Calculated properties

formula & space group & system & method & result & observed \\
\hline
Al3Co & Pm-3m & (111) surface, 10.8 Å film & DFT (r2SCAN) & density of states within about 0.2 eV of the Fermi energy 0.444 states/eV per atom & - \\
tetragonal Fe2B & I4/mcm & - & r2SCAN+rVV10 & density of states within about 0.2 eV of the Fermi energy 0.493 states/eV per atom; spin polarisation in the vicinity of the Fermi level -37.94 %; maximum local spin moment 2.334 μ_B & ordered moment = 1.9 μB (tetragonal CuAl2-type, for Fe) \\